Computed values

- GaIn3S2Te2 in P3m1: r2SCAN+D3(BJ) effective mass of electrons 0.15 mₑ
- Ag3CoIn2O6 in C2/m: LDA (remark: doubtful: the gap is so narrow that the bands may be inverted) effective mass of electrons 0.40 mₑ
- ordered Sn0.5Si0.5O2 in I-4, -0.5% biaxial strain in the (110) plane: PBE+D3(BJ) effective mass of electrons 0.60 mₑ
- Al6AsP5 in P-4m2: LDA effective mass of electrons 0.31 mₑ
- O12Si3Sn2Ti in P2, +2% biaxial strain in the (100) plane, other dimensions held: r2SCAN effective mass of electrons 0.92 mₑ
- ZrTiO4 in Pc: PBE (remark: doubtful) effective mass of electrons 2.01 mₑ
- H2KNaTe2 in Pm: WC effective mass of electrons 0.30 mₑ
- Al7Te10 in R32, -0.5% biaxial strain in the (10-10) plane: PBEsol (remark: doubtful: the k-points may have missed a band edge, or a crossing of bands) effective mass of electrons 0.74 mₑ
- O9Pb3Sn2Ti in Pm, +1.6% biaxial strain in the (001) plane, other dimensions held: AM05 effective mass of electrons 0.43 mₑ
- ordered Ge0.5Sn0.5O2 in Cmmm: PBEsol effective mass of electrons 0.19 mₑ
- 4H-CSi: PBE effective mass of electrons 0.35 mₑ; vs lab value: electron mass 0.36 m_e (4H, 300 K)
- Sr3Hf2O7 in I4/mmm, on the lattice of Sr3Ti2O7: r2SCAN+SOC effective mass of electrons 0.47 mₑ
- SSeTe2Zn4 in P3m1: LDA effective mass of electrons 0.11 mₑ
- Ga3AlO6 in Cm, +0.5% biaxial strain in the (100) plane: PBE+SOC effective mass of electrons 0.26 mₑ
- H2O5SZn in P-1, -1.2% biaxial strain in the (100) plane: PBEsol+D3(BJ) (remark: doubtful: the differences between the cells may be largely numerical noise or rounding) effective mass of electrons 0.47 mₑ
- Ca2InSe5Y in Cmc21: LDA effective mass of electrons 0.21 mₑ
- Br3CsCu2 in Cmcm, -1% uniaxial strain along [010]: GLLB-SC effective mass of electrons 0.40 mₑ
- Br6LiRb2Rh in P-3m1: PBEsol effective mass of electrons 0.99 mₑ
- BiBrTe in Pnma: r2SCAN+D4 effective mass of electrons 0.27 mₑ; vs lab value: BiBrTe (P3m1): electron mass 0.16 m_e (in the basal plane, Shubnikov-de Haas oscillations)
- HfSi2O6 in C222, -2.4% biaxial strain in the (100) plane: WC effective mass of electrons 0.56 mₑ
- BaMoS4 in I41/a, -3% uniaxial strain along [001]: AM05 (remark: doubtful: the result may have an error that comes from the set-up or the analysis) effective mass of electrons 1.19 mₑ
- BiBr6Cs2Tl in Fm-3m: r2SCAN+D3(BJ) effective mass of electrons 0.27 mₑ
- O2Ti in P6222, -2% biaxial strain in the (10-10) plane: optB88-vdW effective mass of electrons 1.22 mₑ; vs lab value: unstrained O2Ti (anatase, I41/amd): electron mass 1 m_e (single crystal)
- AgCl6InRb2 double perovskite: PBEsol effective mass of electrons 0.26 mₑ
- ordered Sc0.5Al0.5N in Cm, -3% uniaxial strain along [001]: PBE effective mass of electrons 0.90 mₑ
- K5F3Cl2 in R-3m, at 3 GPa: PBEsol effective mass of electrons 0.49 mₑ
- ordered Sc0.5In0.5N in P4/mmm, -1.5% uniaxial strain along [001]: WC effective mass of electrons 0.12 mₑ
- MoTe2, sheet, -0.5% biaxial strain in its plane: MS2 (remark: doubtful) effective mass of electrons 0.54 mₑ
- ordered CdTe0.5Se0.5 in P-4m2, -2.4% biaxial strain in the (110) plane: r2SCAN effective mass of electrons 0.09 mₑ
- MnO6PbSr2 in P-3m1: rVV10+U (remark: not the ground state) effective mass of electrons 0.47 mₑ
- CdF3HMg in Cmcm: PBEsol effective mass of electrons 1.03 mₑ
- Br4F2Mg3 in I4/mmm, -1.2% biaxial strain in the (001) plane: GLLB-SC effective mass of electrons 0.45 mₑ